According to DFT (r2SCAN), LiCa2Pd6 in Fm-3m has a bulk modulus B_0 of 88 GPa.
According to r2SCAN+rVV10, ordered OsTe0.75Se1.25 in P1 has a bulk modulus B_0 of 161 GPa.
According to DFT (r2SCAN), Cs2YAuBi2 in Ibam has a bulk modulus B_0 of 15 GPa.
At the r2SCAN+rVV10 level, ThVO4Cl in C2/m shows a bulk modulus B_0 of 90 GPa.
According to r2SCAN+rVV10, Cd2PI in I-42d has a bulk modulus B_0 of 38 GPa.
According to DFT (r2SCAN), LaPrFeN2 in Pnma has a bulk modulus B_0 of 118 GPa.
At the DFT (r2SCAN) level, Os2B in P63/mmc shows a bulk modulus B_0 of 387 GPa.
According to r2SCAN+rVV10, Gd2RhIrB4 in P21/m has a bulk modulus B_0 of 190 GPa.
According to DFT (r2SCAN), Sc2Cu2In in P4/mbm has a bulk modulus B_0 of 94 GPa.
When AlF3 (R-3c) is measured, the bulk modulus is 53.06 GPa (powder, 295 K, diamond-anvil X-ray diffraction). According to DFT (r2SCAN), AlF3 in P6322 has a bulk modulus B_0 of 104 GPa.
According to DFT (r2SCAN), LuBeCrO4 in Pnma has a bulk modulus B_0 of 169 GPa.
According to r2SCAN+rVV10, KOsCl6 in R-3 has a bulk modulus B_0 of 18 GPa.
According to r2SCAN+U, Mn2HF3 in P-3m1 has a bulk modulus B_0 of 68 GPa.
According to DFT (r2SCAN), Cu2WO4 in R-3 has a bulk modulus B_0 of 60 GPa.
According to DFT (r2SCAN), Ni4VO4(PO4)F2 in P21/c has a bulk modulus B_0 of 124 GPa.
According to r2SCAN+rVV10, Sr4Sb2Te in I-42d has a bulk modulus B_0 of 36 GPa.
Experimentally, NH4H2PO4 (I-42d) has a bulk modulus of 27.9 GPa. At the r2SCAN+rVV10 level, antiferroelectric NH4H2PO4 shows a bulk modulus B_0 of 28 GPa.
At the DFT (r2SCAN) level, Ti5Ge2N8 in R-3m shows a bulk modulus B_0 of 126 GPa.
At the r2SCAN+rVV10 level, Mg2CdTe3 in Imm2 shows a bulk modulus B_0 of 40 GPa.
At the DFT (r2SCAN) level, AcMg2Ag4 in I4/mmm shows a bulk modulus B_0 of 66 GPa.
According to DFT (r2SCAN), Ta3AuAl2C in Fd-3m has a bulk modulus B_0 of 210 GPa.
According to r2SCAN+U, FePt2SbO8 in Imm2 has a bulk modulus B_0 of 235 GPa.
At the DFT (r2SCAN) level, Cs2LiPO4 in Cmc21 shows a bulk modulus B_0 of 33 GPa.
According to r2SCAN+rVV10, Ag2AuTaTe4 in P-42m has a bulk modulus B_0 of 25 GPa.